Crystal & Space group & Case & Method & Remark & Result & observed \\
\hline
ordered Mg₀.₇₅Cd₀.₂₅O & C2/m, No. 12 & - & PBE0@PBE & - & computed lowest direct bandgap 4.827 eV & - \\
CuAl₂ & P3̄m1, No. 164 & Ag substituting for Cu, substituted fraction x = 1/9 & r2SCAN & doubtful & electronic density of states near the Fermi level (within about 0.4 eV) 0.245 states/eV per atom & - \\
InBiSb6Te12 & Pm & - & PBE+D3 & - & K0 31 GPa & - \\
SnZrHfSe₆ & P3m1, No. 156 & Sc substituting for Zr, substituted fraction x = 1/4 & LDA & doubtful & total spin moment per cell 0.002 Bohr magnetons; largest on-site spin moment 0.000 Bohr magnetons & - \\
C (carbon) & Fd3̄m, No. 227 & (111) slab, 10.3 Å slab, dangling bonds saturated with H & PBE & - & computed VBM–CBM gap 2.75 eV & bulk C (diamond, Fd-3m): band gap = 5.47 eV \\
β-gallium oxide & C2/m, No. 12 & (100) slab, 11.9 Å slab & vdW-DF2 & - & CBM depth below vacuum 5.27 eV & electron affinity = 4 eV (single crystal, (100) face, photoemission spectroscopy) \\
Ga₃As₂Sb & Cm, No. 8 & - & LDA & - & computed ε(lowest unoccupied) − ε(highest occupied) 0.074 eV & - \\
TiPdSi2 & P21/m & (010) surface, 5.3 Å film & LDA & doubtful: it includes the strain energy of another functional's geometry & surface energy γ 1.80 J/m2 & - \\
Ti2CGe MAX phase & P63/mmc & Sc substituting for Ti, 1 in 16 & PBEsol & - & electronic density of states near the Fermi level (within about 0.4 eV) 0.415 states/eV per atom & - \\
Ge₄BiSb₃Te₁₀ & Pm, No. 6 & - & MACE-MPA-0 (machine-learned potential) & - & enthalpy of formation -0.11 eV/atom & - \\
4H-zinc sulfide & - & neutral Cu interstitial defect, 32-atom supercell & PBEsol & - & maximum host-atom displacement 0.165 angstrom & - \\
B2NP & R3m & (11-20) surface, 8.7 Å film & PBE & - & computed lowest direct bandgap 0.927 eV & - \\
WTiN & P3m1, No. 156 & (112̄0) slab, 6.0 Å slab & PET-MAD-S 1.6 (machine-learned potential) & - & surface energy γ 2.92 J/m2 & - \\
ordered CdSe₀.₅Te₀.₅ & Pmn2₁, No. 31 & Bi substituting for Te, doped with 12.5% bismuth & r2SCAN & - & total spin moment per cell 1 Bohr magnetons; largest on-site spin moment 0.270 Bohr magnetons & - \\
BiAlGaAs & I2₁2₁2₁, No. 24 & - & PET-OMat-S (machine-learned potential) & - & enthalpy of formation -0.14 eV/atom & - \\
fluorite-type cobalt disilicide & - & (111) slab, 9.2 Å slab & LDA & doubtful: it includes the strain energy of another functional's geometry & surface energy γ 1.86 J/m2 & - \\